PBE run on Mg2TiSn3O10 (space group Cm) finished: mean electron mass = 0.48 electron masses
PBEsol+D3(BJ) run on ZnSiN2 (space group R3m), (11-20) surface, 4.6 Å film finished: electron affinity = 4.55 eV
BLYP run on Fe2NiPt5 (space group I4/mmm) (remark: doubtful: it includes the strain energy of another functional's geometry) finished: energy of formation = -0.12 eV per atom
PBEsol run on trigonal InGaAlP3 (space group #156), Ge_{In} defect, 1 in 4 (remark: doubtful: it includes the strain energy of another functional's geometry) finished: substitution energy = 0.96 eV
rev-vdW-DF2 run on NbSe2 (space group P63/mmc), sheet, 1 layer finished: work function = 5.72 eV [observed: NbSe2 (P63/mmc): work function = 5.9 eV]
PBE run on rock-salt BaS (space group #225), (001) slab, 16.1 Å film finished: mean distance to the nearest neighbour = 3.157 Å, distance between the film's outermost nuclei = 12.75 Å, shortest distance between two atoms = 3.134 Å
PBEsol run on pyrargyrite (Ag3SbS3) finished: lattice constant a = 10.63 Å, lattice constant c = 9.117 Å [observed: a = 11.04, c = 8.72 Å (pyrargyrite, proustite type)]
PET-OMat-S (machine-learned potential) run on rhombohedral Pb5S4Te (space group #166), (11-20) slab, 6.5 Å film finished: surface energy = 0.48 J/m²
PBEsol run on Sr2H2ClBr (space group P4mm), neutral Br interstitial, 24-atom cell finished: computed widest gap near the Fermi level = 2.053 eV, computed gap between filled and empty levels = 0.315 eV
r2SCAN run on monoclinic CdZn3Te4 (space group #6) finished: lattice constant a = 7.229 Å, lattice constant b = 4.381 Å, lattice constant c = 7.621 Å, β of the conventional cell = 90.03 °
PBE run on trigonal In3Ga2AlN6 (space group #156) finished: lattice constant a = 3.379 Å, lattice constant c = 16.62 Å
PBE+D3(BJ) run on orthorhombic MgSn2O3 (space group #36) finished: volume = 16.9 Å³ per atom
PBE run on orthorhombic Ta2NbC3 (space group #71), (010) slab, 9.0 Å film finished: mean distance to the nearest neighbour = 2.138 Å, distance between the film's outermost nuclei = 6.824 Å, shortest distance between two atoms = 2.047 Å
PBE run on monoclinic WMoGe2Si2 (space group #8) finished: volume = 14.5 Å³ per atom
LDA run on rhombohedral MgZnO2 (space group #166), (11-20) slab, 5.9 Å film finished: surface energy = 2.06 J/m²
rSCAN run on trigonal In2GaAl3N6 (space group #157), Ge_{In} defect, 1 in 6 finished: computed widest gap near the Fermi level = 1.909 eV, computed gap between filled and empty levels = 0.000 eV